Mo1 S1 Se3 W1 (space group No. 156) (-3% uniaxial strain parallel to [0001]) was studied in GFN1-xTB (tight binding) (remark: doubtful: it relaxed to a cell whose proportions differ from the given one's by over 8%), where its volume equals 18.3 Å³/atom.
Lu2 O7 Si2 (space group No. 12) was studied in PET-OMat-S (machine-learned potential), where its volume equals 12.7 Å³/atom. As measured, Lu2 O7 Si2 (C2/m) has a volume of 12.51 Å³/atom (293 K, diffraction).